First-principles data

Lu2NbPO8 (space group P-42m) / mBEEF (remark: doubtful: the cell and its end members may not have kept one structure) / energy of mixing from LuPO4 and LuNbO4 in the P4/nbm structure: 23.97 meV/atom
MgHfN2 (space group I-42d) / AM05 (remark: doubtful: it includes the strain energy of another functional's geometry) / formation energy: -1.3 eV per atom
BaAg2SnS4 (space group I222), ε_[010] = -2.4%, uniaxial / HSE06 hybrid DFT / volume: 25 Å³ per atom [experimental value: unstrained BaAg2SnS4 (I222): volume 24.78 Å³/atom (diffraction)]
Sr3S2Se (space group P-3m1) / DFT-LDA / formation energy: -2.4 eV per atom
Nb2TiMo2 (space group I4/mmm) / LAK / volume: 18 Å³ per atom
HfW2O8 (space group P-3m1) / HSE06+BSE / binding energy of the lowest direct exciton: 1.637 eV / energy of the lowest bright exciton: 3.789 eV / refractive index at 589 nm with excitons: 1.947
Cd2HgSSe2 (space group P3m1) / Stillinger-Weber (force field) / lowest optical phonon at the zone centre (negative if imaginary): 51.82 cm⁻¹
antifluorite Na2S (space group Fm-3m) / optB88-vdW / theoretical band gap: 2.5 eV
Ti3Pt3Ge2Si (space group I-4m2) / r2SCAN meta-GGA / lowest optical phonon at the zone centre (negative if imaginary): 93.47 cm⁻¹
Ba2AgAuP2 (space group P-6m2) / PET-OMat-S (machine-learned potential) / lowest optical phonon at the zone centre (negative if imaginary): 57.30 cm⁻¹
Hf2Ge (space group I4/mcm), ε_[100] = +1.5%, uniaxial / PET-OMat-S (machine-learned potential) / energy relative to the unstrained cell: 2.459 meV/atom / uniaxial stress, positive in tension: 2.782 GPa
Na2Ga2OSe3 (space group C2) / HSE06 hybrid DFT (remark: without LO-TO splitting) / highest zone-center phonon frequency: 630 cm⁻¹